Simulation summary

Compound  Space group  System  Functional  Remark  Result  expt.
SnPt3S8  C2/m, monoclinic  -  DFT-HSE06  -  theoretical band gap E_g 1.5 eV  -
PdRu5Ge3  Amm2  on the lattice of PdPt5Ge3  DFT (LDA)  -  net magnetization 0.0 μB/atom  -
Sn2C3  Imma, orthorhombic  -  optB88-vdW  doubtful: the k-mesh, or the interpolation on it, may be too coarse  electronic DOS in a window of about ±0.2 eV centered on the Fermi energy 0.337 states/eV per atom  -
L12 TiPd3  Pm-3m  -  mBEEF  -  cell volume per atom 15 Å³/atom  volume 13.94 Å³/atom (diffraction)
Zr2Co2GeSb  I-42d, tetragonal  -  DFT-r2SCAN  -  cell volume per atom 18 Å³/atom  -
Ag3Rh3Ni6Al4  Cm  -  DFT-PBEsol  -  cell volume per atom 13 Å³/atom  -
FeNi4PdSb  P4/mmm, tetragonal  -  optPBE-vdW  -  net magnetization 0.0 μB/atom  -
Ga4C3  R-3m, rhombohedral  -  DFT-PBEsol  -  bulk modulus B 147 GPa  -
CaCdPH  P6_3mc, hexagonal  -  RS-DDH  -  theoretical band gap E_g 1.8 eV  -
NiAs-type scandium monotelluride  -  uniaxial [11-20] strain of -1.6%  MACE-MPA-0 (machine-learned potential)  -  strain energy E_s 1.146 meV atom⁻¹; uniaxial stress (+ tensile, − compressive) -0.902 GPa  -
Ba2SrP2O8  R-3m  -  DFT-HSE06  -  calculated density 4.959 g/cm^3; average distance from each atom to its closest neighbor 1.775 angstrom; a 5.557 angstrom; unit cell dimension c 20.75 angstrom; P-site bond length averaged over the 4 nearest neighbours 1.540 angstrom  -
CeRuCo  Imma  -  DFT (LDA)  -  net magnetization 0.2 μB/atom  -
SrScPt2Ga2  P-3m1, trigonal  -  rev-vdW-DF2  -  E_form -1.0 eV atom⁻¹  -
μ-Nb6Co7  R-3m  -  DFT-PBEsol  -  electronic DOS in a window of about ±0.4 eV centered on the Fermi energy 1.264 states/eV per atom; spin polarization near E_F -2.25 %; maximum site-projected spin moment 0.603 μB  -
ordered Mg0.4Hg0.2Zn0.4Te  I-4m2, tetragonal  -  DFT-HSE06  -  theoretical E_g (direct) 1.800 eV  -
UIr3  Pm-3m, cubic  -  DFT-r2SCAN  -  C44 140.8 GPa; polycrystalline Poisson's ratio ν (Hill average) 0.299; longitudinal sound velocity v_l (polycrystalline) 4.748 km s⁻¹; transverse acoustic velocity v_T in polycrystalline form 2.544 km s⁻¹; θ_D from elastic constants 333.6 K  Debye temperature 293 K (AuCu3 type, polycrystal, calorimetric, low-temperature specific heat)
carbon dioxide (CO2)  C2/c, monoclinic  under 3 GPa  SevenNet-l3i5+D3(BJ) (machine-learned potential)  -  cell volume per atom 12 Å³/atom  CO2 (Pa-3) at ambient pressure: volume 14.82 Å³/atom (150 K, diffraction)
rutile-type zinc fluoride  -  -  SevenNet-0 (machine-learned potential)  without LO-TO splitting  ω_max(Γ) 476 cm-1  highest zone-centre phonon 522 cm⁻¹ (rutile, single crystal, B2g mode)
lead scandium niobate (Pb2ScNbO6)  C2/m, monoclinic  -  LMBJ  -  theoretical band gap E_g 2.9 eV  Pb2ScNbO6 (alloy, Pm-3m): band gap 3.2 eV (optical absorption edge)
21H-silicon carbide  -  -2% biaxial strain parallel to (0001)  GFN1-xTB (tight binding)  -  theoretical band gap E_g 2.0 eV  unstrained SiC (α, P63mc): band gap 3.03 eV
HfZrVTe6  Cm, monoclinic  ferromagnetic  DFT-r2SCAN  -  electronic DOS in a window of about ±0.4 eV centered on the Fermi energy 0.429 states/eV per atom; spin polarization near E_F 50.73 %; maximum site-projected spin moment 1.943 μB  -
Co3Mo  P6_3/mmc, hexagonal  keeping the Co3Ni lattice  DFT-PBEsol  -  average distance from each atom to its closest neighbor 2.396 angstrom; Mo-site bond length averaged over the 12 nearest neighbours 2.458 angstrom  -
gold (Au)  Fm-3m, cubic  -1.5% biaxial strain parallel to (111)  DFT-r2SCAN  doubtful  strain energy E_s 1.973 meV atom⁻¹  -
BaSe2S  P-421m  -  DFT-r2SCAN  -  hole effective mass (harmonic mean over directions) 0.968 m_e  -